First-principles data

CdIn4P4Se (space group I-4, no. 82) by r2SCAN with spin-orbit coupling → signed inversion gap at the r2SCAN level (positive if normal, negative if inverted) 0.93 eV
NdAlO3 (space group R-3c, no. 167) by r2SCAN meta-GGA → atomic volume 10.6 Å3/atom; vs expt.: volume = 10.69 Å³/atom (diffraction)
rock salt CaO (space group Fm-3m, no. 225) by r2SCAN+U+rVV10 → net magnetization 0.00 μ_B/atom
ordered InAs0.25P0.75 (space group Amm2, no. 38) by r2SCAN meta-GGA → D_calc 4.93 g/cc, signed distance to the hull of all other phases (positive above) 5 meV per atom, cohesive energy Ec 3.20 eV per atom